crystal; space group; system; functional; remark; result; experiment
half-Heusler LuPtBi; -; -; MS2; -; "longitudinal acoustic velocity (vL) 3.55 km s⁻¹; transverse sound speed cT 1.88 km s⁻¹; Debye temperature 218 K"; Debye temperature 190 K (cubic half-Heusler, calorimetric, specific heat)
orthorhombic GeS; -; structure from r2SCAN with the rVV10 vdW correction; QSGW; -; theoretical lowest direct bandgap 2.08 eV; smallest direct gap 1.7 eV (single crystal, 20 K, photoreflectance)
Na2CdGe2S6; Cc, monoclinic; single point on the r2SCAN geometry; B3LYP; -; theoretical energy gap 3.7 eV; -
HoPt3; Pm-3m, cubic; -; vdW-DF-cx; -; V/N 17 Å³ per atom; volume 16.71 Å³/atom (diffraction)
BiMn2O5; Pbam, orthorhombic; -; revTPSS; -; E_f -1.6 eV per atom; -
rubidium-intercalated graphite (RbC8); -; -; vdW-DF-cx; -; "longitudinal acoustic velocity (vL) 8.83 km s⁻¹; transverse sound speed cT 5.28 km s⁻¹; Debye temperature 356 K"; Debye temperature 361.9 K (calorimetric, low-temperature calorimetry)
A15 Mo3Ga; Pm-3n; -; DFT (r2SCAN); -; E_f -0.2 eV per atom; formation enthalpy -66.4 kJ/mol (powder, high-temperature direct synthesis calorimetry)
colquiriite LiCaAlF6; -; -; rev-vdW-DF2; -; "a 5.031 Å; unit-cell edge length c 9.648 Å"; a = 5.008, c = 9.642 Å (diffraction)
alpha-Mn2O3; Pbca, orthorhombic; -; LAK; -; V/N 11 Å³ per atom; volume 10.44 Å³/atom (diffraction)
perovskite SmScO3; -; -; rVV10; -; V/N 13 Å³ per atom; volume 12.70 Å³/atom (diffraction)
inverse spinel MgFe2O4; Imma, orthorhombic; -; DFT-PBE; -; bulk elastic modulus 157 GPa; MgFe2O4 (alloy, Fd-3m): bulk modulus 176.3 GPa (ultrasonics at 300 MPa)
CsTmCdTe3; Cmcm; -; HSE06+D3; -; V/N 34 Å³ per atom; volume 36.54 Å³/atom (293 K, diffraction)
CsVO3; Pbcm, orthorhombic; -; rVV10; -; V/N 19 Å³ per atom; volume 19.11 Å³/atom (diffraction)
1:2 ordered perovskite Ba3MgTa2O9; -; -; LAK; -; "a 5.822 Å; unit-cell edge length c 7.154 Å"; a = 5.782, c = 7.067 Å (trigonal)
Be; P6_3/mmc, hexagonal; -; PBE+D3; -; bulk elastic modulus 134 GPa; bulk modulus 114 GPa (hcp, single crystal, 300 K, single-crystal XRD under compression)
zircon-type EuVO4; -; -; BEEF-vdW; -; E_f -2.7 eV per atom; -
epsilon-Cu3Sn; Cmcm; -; PBE0; -; V/N 14 Å³ per atom; volume 14.29 Å³/atom (293 K, diffraction)
D022 VPt3; -; -; revTPSS; in its own antiferromagnetic order; net magnetization 0.0 μB/atom; saturation moment per atom 0.025 μB (4.2 K, high-field magnetization to 150 kOe)
tetragonal BiOBr; -; -; BLYP; it relaxed far from the starting structure; "a 4.007 Å; unit-cell edge length c 13.436 Å"; a = 3.93 Å (tP6)
D022 VNi3; -; -; r2SCANh; -; "V spin magnetic moment ms 0.00 μ_B; Ni spin magnetic moment ms 0.00 μ_B"; -
Na2Te; Fm-3m, cubic; -; BLYP; -; E_f -1.1 eV per atom; formation enthalpy -343.2 kJ/mol, or -1.186 eV/atom
LaPO4; P2_1/c, monoclinic; -; B3LYP; of the electrons alone, at long wavelengths; "refractive index 1.77; optical birefringence 0.0587"; refractive index 1.785 (monazite, at 589 nm, least principal value)
CePt; Cmcm; -; r2SCAN+D4; -; "a 3.880 Å; length of lattice vector b 11.144 Å; unit-cell edge length c 4.412 Å"; a = 3.884, b = 10.845, c = 4.516 Å (diffraction, on the paper's own axes)
Tl2S; R3; -; DFT (LDA); -; "a 11.924 Å; unit-cell edge length c 17.476 Å"; a = 12.2, c = 18.17 Å (distorted anti-CdI2 type)
rock-salt LiBr; Fm-3m; -; vdW-DF3-opt2; -; E_f -1.6 eV per atom; formation enthalpy -83.9 kcal/mol, or -1.82 eV/atom (NaCl type, 298 K)
CsPbI2Br; Pnma, orthorhombic; -; optB88-vdW; -; E_f -1.2 eV per atom; -
SrMgSnSe4; Fdd2; on the r2SCAN+rVV10 structure; G0W0 from HSE06; -; theoretical lowest direct bandgap 3.57 eV; -
CsLu7S11; Cmce, orthorhombic; -; B3LYP; -; "a 15.607 Å; length of lattice vector b 13.587 Å; unit-cell edge length c 19.090 Å"; a = 15.228, b = 13.357, c = 18.777 Å (293 K, diffraction, on the paper's own axes)
inverse spinel CoGa2O4; Imma, orthorhombic; -; PBE+D3; D3 may have made this false; V/N 10 Å³ per atom; -
scheelite CaWO4; -; -; BEEF-vdW, with its ensemble's spread; -; E_f -2.7 eV per atom; formation enthalpy -1623 kJ/mol (298 K)
Pb3Bi(PO4)3; Cc, monoclinic; -; LAK; -; E_f -2.1 eV per atom; -
MoBr3; Pmmn; -; DFT (r2SCAN); -; E_f -0.8 eV per atom; MoBr3 (phase not stated): formation enthalpy -284 kJ/mol, or -0.736 eV/atom (298 K)